MEAM (force field) predicts that Cu1 Zr1 [Cm, monoclinic] has an average volume per atom of 17.3 Å³/atom.

GGA-PBE gives Ba1 O9 Ru3 Sr2 [Cmmm, orthorhombic] a density of states within about 0.4 eV of the Fermi energy of 0.544 states/eV per atom, a DOS spin polarization near EF of -4.45 % and a largest on-site spin moment of 1.296 μB.

PET-OMat-S (machine-learned potential) predicts that Ge1 Pt1 S1 Te1 [R3m, rhombohedral] (remark: without LO-TO splitting) has a highest Γ-point phonon frequency of 203 cm-1.

r²SCAN gives stannite Cu2CdSnSe4 ((001)-plane biaxial strain: -1.6%) a minimum optical phonon frequency ω_min at the Γ point (imaginary modes negative) of 47.24 cm-1.

GGA-PBEsol predicts that Hf2 O8 Si1 Zr1 [P-4m2, tetragonal] has a volumetric mass density of 8.008 g/cc, a nearest-neighbor distance averaged over all atoms of 1.978 Å, a lattice parameter along the a axis of 3.461 Å, a lattice parameter c of 10.46 Å and an average distance from the Si site to its 4 nearest neighbors of 1.908 Å.

r²SCAN predicts that In2GaN3 [P3m1] has a single-crystal elastic constant C33 of 305.5 GPa, a single-crystal elastic constant C44 of 54.13 GPa, an isotropic Poisson ratio (VRH) of 0.314, a calculated Vickers hardness (empirical relation) of 9.732 GPa, a polycrystalline longitudinal sound velocity of 5.975 km s⁻¹ and a transverse sound velocity vt of the polycrystalline aggregate of 3.110 km s⁻¹.

GGA-PBEsol predicts that ZnGa6SiN8 [Pm] has a shortest N nearest-neighbour distance of 1.719 Å and a longest N–X distance (X = first-shell neighbor) of 2.103 Å.

PET-OMat-S (machine-learned potential) predicts that Co1 Ni1 Sn2 [Pnnm, orthorhombic] has a ΔHf of -0.14 eV per atom.

rigid-ion Morse (force field) predicts that layered α-LiAlO2 ((11-20)-plane biaxial strain: -0.5%) has an average volume per atom of 7.9 Å³/atom. Experimentally, unstrained LiAlO2 (P41212) has a volume of 10.43 Å³/atom (345 K, diffraction).

GGA-PBE gives Al2 In1 O6 Sc1 [P21/c, monoclinic] ((001)-plane biaxial strain: +0.5%) an average volume per atom of 11.3 Å³/atom.

GGA-PBEsol gives Ti3PtSi4 [Pm] (+0.8% biaxial strain in the (001) plane) a longest Si–X distance (X = first-shell neighbor) of 2.748 Å and a lattice strain perpendicular to the (001) planes of -1.158 %.

GGA-PBEsol gives Al2 La3 O9 Ru1 [P4/mmm, tetragonal] (remark: doubtful) a net spin moment of 0.02 μ_B/atom.

GGA-PBEsol predicts that Nb1 O4 W1 [Cmmm, orthorhombic] (+1.5% [100] uniaxial strain) has a lattice parameter along the a axis of 7.087 Å, a lattice parameter b of 7.047 Å, a lattice parameter c of 2.749 Å, a volumetric mass density of 8.242 g/cc, a nearest-neighbor distance averaged over all atoms of 2.001 Å and a shortest W nearest-neighbour distance of 1.978 Å.

optB88-vdW predicts that Ag1 In1 O1 [Pma2, orthorhombic] (-1.6% [010] uniaxial strain) has a density of states within about 0.4 eV of the Fermi energy of 0.146 states/eV per atom.

r²SCAN+rVV10 gives Ba1 Hf3 O9 Sr2 [P4/mmm, tetragonal] (remark: doubtful: it includes the strain energy of another functional's geometry) a ΔHf of -3.80 eV per atom.

GGA-PBEsol predicts that La2 O6 Sc1 Y1 [P4/mmm, tetragonal] has a volumetric mass density of 5.883 g/cc, a nearest-neighbor distance averaged over all atoms of 2.212 Å, a lattice parameter along the a axis of 4.162 Å, a lattice parameter c of 8.273 Å and an average distance from the Y site to its 6 nearest neighbors of 2.105 Å.

GGA-PBEsol gives Mn3Fe5 [Cmm2] (at 9 GPa) a density of states within about 0.2 eV of the Fermi energy of 1.304 states/eV per atom, a DOS spin polarization near EF of 40.07 % and a largest on-site spin moment of 2.075 μB.

DFT-LDA predicts that S1 Te1 W1 [P-6m2, hexagonal] (with the lattice vectors of ReSTe) (remark: doubtful: the gap is so narrow that the bands may be crossed or inverted) has a computed energy gap of 0.09 eV.

PET-OMat-S (machine-learned potential) predicts that ThRu2 [Fd-3m] has a polycrystalline longitudinal sound velocity of 3.674 km s⁻¹, a transverse sound velocity vt of the polycrystalline aggregate of 0.720 km s⁻¹ and a θD from elastic constants of 92.08 K.

GGA-PBE gives Ga16 Mn3 Sc4 [P4/mmm, tetragonal] a largest on-site spin moment of 2.240 μB.

GGA-PBEsol gives BaMnSb2 [I-4m2] (at 8 GPa) a largest on-site spin moment of 3.361 μB. Experimentally, BaMnSb2 (I4/mmm) has an ordered moment of 3.95 μB (for Mn, at 4 K, by neutron diffraction, on a single crystal).

GGA-PBE gives CdMnSe2 [R-3m] an average volume per atom of 21.8 Å³/atom.

GGA-PBEsol gives O4 Ta1 Tl1 [Cmc21, orthorhombic] ((001)-plane biaxial strain: +1.6%) a computed energy gap of 0.63 eV.

WC predicts that Cu2 Ta1 Ti1 [Pmmm, orthorhombic] (with the lattice vectors of TiTaAl2) has a density of states within about 0.2 eV of the Fermi energy of 1.084 states/eV per atom and a ⟨vF⟩ of 3.674 10⁵ m/s.

GGA-PBEsol predicts that ordered AlP0.75Sb0.25 [R3m, rhombohedral] (remark: without LO-TO splitting) has a highest Γ-point phonon frequency of 438 cm-1.

WC predicts that Co1 Fe2 Pt1 [Cmcm, orthorhombic] has a density of states within about 0.2 eV of the Fermi energy of 0.817 states/eV per atom, a DOS spin polarization near EF of -49.14 % and a largest on-site spin moment of 2.682 μB.

GGA-PBE predicts that Nb1 Si6 W2 [C2/m, monoclinic] has an average distance from the Nb site to its 10 nearest neighbors of 2.668 Å.

GGA-PBE gives NaLiHg [P-6m2] a compression modulus of 19 GPa.

AM05 gives Fe2CoPd [P4/mmm] (+4.5% shear strain between [100] and [001]) a density of states within about 0.2 eV of the Fermi energy of 0.973 states/eV per atom, a ⟨vF⟩ of 3.536 10⁵ m/s, a DOS spin polarization near EF of -67.40 %, a largest on-site spin moment of 2.751 μB, a strain energy of 10.07 meV/atom and a τ of 5.851 GPa.

DFT-LDA predicts that 2H delafossite CuGaO2 has a minimum optical phonon frequency ω_min at the Γ point (imaginary modes negative) of 51.06 cm-1, a relative permittivity εr (electronic contribution, averaged over directions) of 5.867 and an orientationally averaged refractive index in the long-wavelength limit of 2.422.

GGA-PBE gives TiNbC2 [P4/mmm] (at 4.5 GPa) a density of states within about 0.2 eV of the Fermi energy of 0.320 states/eV per atom and a ⟨vF⟩ of 6.270 10⁵ m/s.

GGA-PBEsol predicts that an isolated sheet of Al1 I4 Na1 has a lattice parameter along the a axis of 4.089 Å, a lattice parameter b of 7.701 Å, a nearest-neighbor distance averaged over all atoms of 2.804 Å and a vertical distance between the top and bottom atoms of 3.239 Å.